DFT results

With r²SCAN+D3(BJ), we obtain for orthorhombic ZrTiGe (Ima2) an electronic DOS in a window of about ±0.2 eV centered on the Fermi energy of 0.463 states/eV per atom. In experiments on Si3N4 (β, P63/m), the refractive index is 2.05 (at 589 nm, least principal value, depends strongly on additives or impurities). In experiments on unstrained Si3N4 (P63/m), the electronic permittivity is 4. With r²SCAN, we obtain for beta-Si3N4 (-2.25% uniaxial strain along [11-20]) a min. optical phonon freq. at Γ (imag. as negative) of 176.1 1/cm, an average ε∞ of 4.000 and a directionally averaged long-wavelength refractive index of 2.000. Calculations on tetragonal CuLaSi3 (I4mm) with HSE06 yield a volume per atom of 18 Å^3/atom. With PBEsol, we obtain for tetragonal LiNa3Cl3Br (P4/mmm) a hole eff. mass (directional harmonic avg.) of 1.174 mₑ, a shear modulus (VRH average) of 15.48 GPa, a Young's modulus E in the Hill approximation of 38.77 GPa, a highest zone-center phonon frequency of the computed cell of 214.5 1/cm, a Voigt-Reuss-Hill Poisson ratio ν_VRH of 0.253 and a longitudinal acoustic velocity (polycrystalline average) of 4.331 km s⁻¹. With PBEsol, we obtain for tetragonal RuTi2 (I4/mmm) an electronic DOS in a window of about ±0.2 eV centered on the Fermi energy of 0.989 states/eV per atom, a Fermi-surface average of vF of 3.116 10⁵ m/s, an intraband plasma frequency ωp (E ∥ ab) of 5.225 eV, a c-axis unscreened plasma energy of 3.207 eV, a directionally averaged resistivity–mean free path product of 8.603 10⁻¹⁶ Ω m² and a basal-plane resistivity scaling figure of merit (ρ0λ) of 6.831 10⁻¹⁶ Ω m². With SevenNet-0 (machine-learned potential), we obtain for LiLa2CuO2S2 (P-4m2) (-1.6% biaxial strain in the (100) plane) an E_strained − E_unstrained of 3.945 meV per atom and an average in-plane stress (tensile positive) of -2.322 GPa. Calculations on rhombohedral Hg3ZnSeTe3 (R3m) with PET-MAD-S 1.6 (machine-learned potential) (remark: without LO-TO splitting) yield a highest-frequency Γ mode without LO–TO splitting of 193 1/cm. With r²SCAN, we obtain for trigonal Zn4Hg2S3Se3 (P3m1) (+2% uniaxial strain along [0001]) a min. optical phonon freq. at Γ (imag. as negative) of 21.81 1/cm. With HSE06, we obtain for rhombohedral WBi6O12 (R-3) a calculated energy band gap of 3.4 eV. Calculations on rhombohedral Sn5SSe2Te2 (R3m) with HSE06 yield a calculated energy band gap of 0.4 eV. With mBEEF, we obtain for tetragonal Cs4Sr4P2BiAs (I4mm) a hole eff. mass (directional harmonic avg.) of 1.100 mₑ and a formation energy referenced to the P4mm phases of Cs2Sr2PAs and Cs2Sr2PBi of 1.785 meV per atom. With HSE06, we obtain for monoclinic AlSc2GaN4 (Cm) a theoretical density of 4.977 g/cm3, a mean nearest-neighbour distance of 2.105 angstrom, a length of lattice vector a of 10.12 angstrom, a unit cell dimension b of 3.055 angstrom, a c-axis length of 5.304 angstrom and a lattice parameter β (conventional cell) of 99.34 deg.